First-principles data

crystal, space group, theory, result, expt.
olivine-type Mg2SiS4, -, HSE, theoretical smallest valence-to-conduction band separation at the same k-point 4.02 eV, -
Hf7Sr2O16, R-3, HSE, theoretical smallest valence-to-conduction band separation at the same k-point 6.36 eV; theoretical density 8.92 g/cc; energy relative to competing phases -1 meV atom⁻¹, -
rhombohedral perovskite GaLaO3, -, HSE, theoretical smallest valence-to-conduction band separation at the same k-point 5.60 eV; theoretical band gap with SOC 5.47 eV, "GaLaO3 (Pnma): band gap = 4.4 eV; GaLaO3 (orthorhombic perovskite, Pnma): band gap = 4.4 eV"
gamma-P3N5, Imm2, HSE, theoretical smallest valence-to-conduction band separation at the same k-point 4.82 eV, -